Calculated properties

monoclinic Ti2BaO5 (space group No. 12) | DFT-r2SCAN | volume 13 Å³/atom; vs expt.: volume 12.68 Å³/atom (diffraction)
CsCl-type AlPd, uniaxial strain ∥ [111]: -1% | HISS | volume 14 Å³/atom
diaboleite (H4Pb2CuO4Cl2) | DFT-PBEsol | volume 14 Å³/atom; vs expt.: volume 14.63 Å³/atom (diffraction)
tetragonal SnGeSi2N4 (space group No. 82) | DFT-PBEsol | volume 13 Å³/atom